With r2SCANh, we obtain for ordered Mg₀.₅Hg₀.₂₅Zn₀.₂₅S (I4̄2m, #121) a calculated minimum direct band gap of 2.794 eV.

With HSE06, we obtain for wurtzite-stannite Cu2ZnGeS4 (Pmn21) (-0.8% uniaxial strain along [010]) a calculated minimum direct band gap of 1.845 eV. In the lab, unstrained Cu2ZnGeS4 (Pmn21) shows a smallest direct gap of 2.38 eV (300 K, electrolyte electroreflectance).

Calculations on massicot (lead monoxide) (+2% uniaxial strain along [010]) with DD-RSH-CAM yield a calculated minimum direct band gap of 3.637 eV and a median of the optical transition energies of 6.413 eV. Measurements on unstrained PbO (P4/nmm) find a smallest direct gap of 2.84 eV (300 K, optical absorption).

Calculations on H2 Lu1 O2 S2 Y1 (Pm, #6) (+2.4% biaxial strain in the (001) plane) with DSH yield a calculated minimum direct band gap of 4.965 eV and a median of the optical transition energies of 8.887 eV.

Calculations on Br2 S2 Ti1 (C2/m, #12) (on the lattice of ZrS2Br2) with r2SCAN+D3(BJ) yield a calculated minimum direct band gap of 1.106 eV.

Calculations on chalcopyrite CuAlSe2 (I-42d) (+1% uniaxial strain along [001]) with r2SCAN0 (remark: doubtful: the differences between the cells may be largely numerical noise or rounding) yield a calculated minimum direct band gap of 3.266 eV. Experimentally, unstrained CuAlSe2 (chalcopyrite, I-42d) has a band gap of 2.7 eV (direct).

With PBEsol+D3, we obtain for LiHg2InSe2S2 (P-4) (+2% biaxial strain in the (001) plane) a calculated minimum direct band gap of 0.562 eV.

Calculations on ordered Mg₀.₁₂₅Hg₀.₅Zn₀.₃₇₅S (P3m1, #156) with GW (G₀W₀@r2SCAN) yield a calculated minimum direct band gap of 1.352 eV.

With WC, we obtain for rocksalt rubidium fluoride (Fm3̄m, #225) (-1% uniaxial strain along [110]) a calculated minimum direct band gap of 5.822 eV. When unstrained RbF (NaCl structure, Fm-3m) is measured, the band gap is 10.3 eV.

Calculations on carbon disulphide (P4₂/mnm, #136) (at 2 GPa) with HSE06+D3 yield a calculated minimum direct band gap of 3.521 eV.

Calculations on ordered LaInSe₀.₅S₂.₅ (Cm, #8) (on the lattice of Y2In2SeS5) with optPBE-vdW yield a calculated minimum direct band gap of 0.787 eV.

Calculations on calcium metavanadate (P3̄1m, #162) with HSE06 yield a calculated minimum direct band gap of 3.236 eV.

With HISS+SOC, we obtain for S4 Sc1 Ta1 (P2/m, #10) (+2.4% biaxial strain in the (100) plane, other dimensions held) a calculated minimum direct band gap of 1.387 eV.

With AM05, we obtain for La1 Na1 O6 Zr2 (P4/mmm, #123) a calculated minimum direct band gap of 3.289 eV.

With HSE06, we obtain for Ag1 Sb1 Se1 (Pnma, #62) (+0.8% uniaxial strain along [001]) a calculated minimum direct band gap of 0.680 eV.

Calculations on A-type yttria (P3̄m1, #164) (-2% uniaxial strain along [11-20]) with B3PW91 yield a calculated minimum direct band gap of 6.390 eV. As measured, unstrained Y2O3 (Ia-3) has a band gap of 5.7 eV.

With r2SCAN+SOC, we obtain for C1 O1 Te1 (R3m, #160) (-1% uniaxial strain along [11-20]) a calculated minimum direct band gap of 3.199 eV.

With DD-RSH-CAM, we obtain for Ca2 O4 Ti1 (P4₁22, #91) (+1.5% uniaxial strain along [001]) a calculated minimum direct band gap of 6.545 eV.

With PBEsol, we obtain for Cu1 O4 Rb1 W1 (I4̄, #82) (+3% biaxial strain in the (001) plane) a calculated minimum direct band gap of 1.876 eV.

With TASK, we obtain for thoreaulite (Ta₂SnO₆) a calculated minimum direct band gap of 2.959 eV.

Calculations on Hg2 Mg1 Te6 Zn3 (C2, #5) (+1.6% biaxial strain in the (001) plane) with PBEsol yield a calculated minimum direct band gap of 0.503 eV.

Calculations on C18H10Cl2O2Te2 (P-1) with r2SCAN+D3(BJ) yield a calculated minimum direct band gap of 1.038 eV.

With PBEsol, we obtain for Ag3 Nb1 S3 Te1 (R3m, #160) (on the lattice of Ag3VS3Te) a calculated minimum direct band gap of 1.780 eV.

With LDA, we obtain for C14H10 (P21) (at 1 GPa) a calculated minimum direct band gap of 2.657 eV.

With optB86b-vdW, we obtain for Rb3TaTe4 (I-43m) a calculated minimum direct band gap of 1.379 eV.

With M05-2X, we obtain for Be1 Mg1 Se4 Zn2 (I4̄2m, #121) a calculated minimum direct band gap of 5.621 eV.

Calculations on ordered Ga₀.₅Al₀.₅Se₀.₈₇₅S₀.₁₂₅ (P3m1, #156) with r2SCAN+D3(BJ) yield a calculated minimum direct band gap of 1.491 eV.

With N12, we obtain for Ge1 Mg4 Se4 Te1 (I4/m, #87) a calculated minimum direct band gap of 0.931 eV.

With HSE06, we obtain for Bi3 Nb1 O7 (C222₁, #20) (+2.4% biaxial strain in the (010) plane, other dimensions held) a calculated minimum direct band gap of 3.197 eV.

Calculations on CH₃Br (Cmc2₁, #36) with HSE06+D3 yield a calculated minimum direct band gap of 6.120 eV.

Calculations on 8H-silicon carbide with GW (G₀W₀@HSE06) yield a calculated minimum direct band gap of 4.050 eV and a median of the optical transition energies of 8.820 eV. Experimentally, SiC (cubic, F-43m) has a smallest direct gap of 6.0 eV (300 K).

Calculations on Al2 Ga1 Lu1 N4 (Cmmm, #65) with LDA (VWN) yield a calculated minimum direct band gap of 2.213 eV.